ZrSn3S6Se2 (P3m1), As replacing S (site 4 of 6), substituted fraction x = 1/18 by r2SCAN+rVV10 → net μ_spin per cell 1 μ_B, maximum atom-resolved spin moment 0.389 μ_B
Ni5SnGe (P4/mmm), Si replacing Ge, substituted fraction x = 1/4 by N12 (remark: doubtful: the average over energy may be far from the value at the Fermi level itself, and can even change the other way) → density of states within about 0.4 eV of the Fermi energy 0.410 states/eV per atom
YPtPdIn (F-43m), (110) surface, 7.1 Å film by r2SCAN+SOC → density of states within about 0.2 eV of the Fermi energy 0.554 states/eV per atom
Ga5Al7 (C2/m) by HSE03 → calculated bandgap 0.00 eV
Sc5ZrAu4 (P4/mmm) by SevenNet-l3i5 (machine-learned potential) → min. optical phonon freq. at Γ (imag. as negative) 27.47 cm^-1
K2CdSnS4(100) (I-4), film thickness 14.5 Å by HISS → electron affinity (EA) 3.44 eV
Mg2Cd3Te5(11-20) (R3m), film thickness 6.9 Å by DFT-HSE06 → electron affinity (EA) 3.36 eV
Mg3La3Cu3As5P (P31m) by DFT-r2SCAN → hole effective mass m_h* harmonically averaged over directions 0.373 mₑ, ΔE_mix vs. P3m1 MgLaCuP2 and P3m1 MgLaCuAs2 4.593 meV per atom
strontium arsenide (Sr3As2) (Immm) by DFT-r2SCAN → conduction-band effective mass 0.19 mₑ
MgScZnIn(110) (F-43m), film thickness 16.8 Å by r2SCAN+SOC → work function 4.18 eV
Zn4P6N12Se (I-43m), C replacing N, substituted fraction x = 1/24 by DFT-PBEsol → net μ_spin per cell 1 μ_B, maximum atom-resolved spin moment 0.395 μ_B
MnRuNiAl(110) (F-43m), film thickness 8.2 Å by DFT-PBEsol → surface energy per unit area 2.31 J/m2
ZnInNO(100) (Pca21), film thickness 14.7 Å by DFT-PBEsol → electron affinity (EA) 5.10 eV
TiMoAl4 (Imma) by DFT-PBEsol → magnetization M 0.01 μB per atom
Ga3Al2P3Sb2 (Imm2) by DFT-HSE06 → mean atomic volume 23.6 Å^3/atom
SrNiCu2(11-20) (R3m), film thickness 4.1 Å by DFT-HSE06 → density of states within about 0.2 eV of the Fermi energy 0.403 states/eV per atom
Cs2ZnF5 (P4/mmm) by DFT-PBEsol (remark: doubtful: the average over energy may be far from the value at the Fermi level itself, and can even change the other way) → density of states within about 0.4 eV of the Fermi energy 0.586 states/eV per atom
RbMgSb (P4/nmm), neutral vacancy on the Mg sublattice, cell size N_atoms = 48 by r2SCAN+D3(BJ)-ATM (remark: doubtful: the moment doesn't fit the electron count, so bands are partly filled on this k-mesh) → net μ_spin per cell 1.893 μ_B, maximum atom-resolved spin moment 0.188 μ_B
Zr3TaNb2N6 (P3m1), W replacing Nb (site 2 of 2), substituted fraction x = 1/8 by DFT-PBEsol → density of states within about 0.4 eV of the Fermi energy 0.328 states/eV per atom
LaNiCu2(001) (P-1), film thickness 18.0 Å by DFT-HSE06 (remark: doubtful: it includes the strain energy of another functional's geometry) → surface energy per unit area 1.15 J/m2
Sc4Pd2NiZn (R-3m), (11-20) surface, 4.6 Å film by DFT-HSE06 → density of states within about 0.2 eV of the Fermi energy 0.754 states/eV per atom
Ga4N3As (Pm), neutral vacancy on the N sublattice (site 4 of 6), 32-atom supercell, referenced to the pure elements by r2SCAN+rVV10+SOC (remark: doubtful: it includes the strain energy of another functional's geometry) → formation energy E_f 3.30 eV
CsZnCdBO3Cl2 (R3) by DFT-r2SCAN → ΔE_mix vs. R32 CsZn2BO3Cl2 and R32 CsCd2BO3Cl2 -1.910 meV per atom
CuAlSTe (I212121), Sn substituting for Al, 1 in 8 by N12 (remark: doubtful: it includes the strain energy of another functional's geometry) → substitutional energy 1.53 eV
Fe5Co7Pt2 (C2/m) by DFT-r2SCAN → density of states within about 0.4 eV of the Fermi energy 0.578 states/eV per atom, spin polarisation in the vicinity of the Fermi level -55.05 %, maximum atom-resolved spin moment 3.093 μ_B
NaLiRu2O6 (C2) by DFT-PBEsol → formation energy per atom -1.29 eV per atom
TiO2-II (Pbcn), Zr substituting for Ti, 1 in 16 by DFT-r2SCAN → calculated widest DOS gap near the Fermi level E_F 3.112 eV, calculated E_LUMO − E_HOMO 3.112 eV; vs experiment: TiO2 (Pbcn): band gap 3.18 eV (powder, nanostructure, valence-loss EELS and UV-VIS diffuse reflectance)
Sc2ZrPd3 (P4/mmm), neutral Pd vacancy (8-fold site), 24-atom cell by DFT-r2SCAN → average outward relaxation of the first-neighbor shell around the defect -0.027 Å, largest displacement of a host atom 0.070 Å
Zr4TiN5(110) (I4/m), film thickness 10.0 Å by DFT-r2SCAN → work function 2.23 eV
TaRuP (Pnma), neutral Ru-on-Ta antisite, 24-atom cell, from the pure elements by MACE-MPA-0 (machine-learned potential) → formation energy E_f 1.20 eV
HfTiSe4 (Imma), neutral Ti-on-Hf antisite defect, 24-atom supercell, referenced to the pure elements by DFT-r2SCAN → formation energy E_f 0.78 eV
Ba3SrTa2O9 (P-3m1), C replacing O (6-fold site), dopant: C, 11.1% by MGGAC → net μ_spin per cell 2.006 μ_B